r²SCAN gives the ruthenium aluminum germanide Ru2AlGe [#225] an incompressibility of 234 GPa.
r2SCAN+rVV10 gives the potassium yttrium bismuth telluride KY4Bi2Te3 [#166] an incompressibility of 46 GPa.
r²SCAN gives rock-salt ScN [Fm-3m] an incompressibility of 213 GPa. As measured, it has a bulk modulus of 221 GPa (powder, synchrotron XRD in a diamond anvil cell to 53.9 GPa).
r²SCAN gives V4CAs3 [#194] an incompressibility of 182 GPa.
LDA predicts that intermetallic U8TiMo2Ru [#47] has an incompressibility of 205 GPa.
r²SCAN gives intermetallic Pd3PtZn4 [#139] an incompressibility of 170 GPa.
r²SCAN predicts that intermetallic Fe2CoRh [#51] has an incompressibility of 202 GPa.
r²SCAN predicts that the radium niobium oxide RaNbO3 [#221] has an incompressibility of 181 GPa.
r2SCAN+rVV10 gives Zr3Te2I6 [P-3m1] an incompressibility of 23 GPa.
r2SCAN+U predicts that CuMnPt2O6 [Cmmm] has an incompressibility of 209 GPa.
r²SCAN predicts that the actinium cobalt carbide AcCoC2 [#76] has an incompressibility of 140 GPa.
r2SCAN+rVV10 predicts that CsAg3Hg2SnAs4Te2Se10 [#5] has an incompressibility of 24 GPa.